With r²SCAN+U, we obtain for Cr4K3O12 [R3, No. 146] a mean atomic volume of 15.8 Å^3/atom.
Calculations on AlLiMg2Te4 [I-4, No. 82] with HSEsol yield a calculated Eg of 3.03 eV.
Calculations on Ag2BaGeTe4 [I222, No. 23] with r2SCAN yield a net spin moment of 0.00 μB per atom.
Calculations on Mn7TaO12 [Im-3] (double counting: following, kelvin: 600) with PBEsol+DMFT at 600 K, paramagnetic yield a gap in the paramagnetic DMFT spectral function of 0.0 eV, a maximum persistent local magnetic moment along one axis in the paramagnetic state (DMFT) of 4.8 μ_B and a maximum root-mean-square z component of the instantaneous local moment in DMFT of 4.81 μ_B.
With r2SCAN, we obtain for AuGeLa [I41md, No. 109] a mean atomic volume of 24.2 Å^3/atom. Measurements on AuGeLa (P63mc) find a volume of 23.45 Å³/atom (diffraction).
Calculations on HfMnO3 [R32, No. 155] with r2SCAN yield a net spin moment of 0.00 μB per atom.
With r2SCAN, we obtain for NaO6ScTi2 [R3, No. 146] a mean atomic volume of 10.9 Å^3/atom.
Calculations on Tl2CrVCl6 [C2/m] with r2SCAN yield a calculated smallest direct gap of 1.25 eV.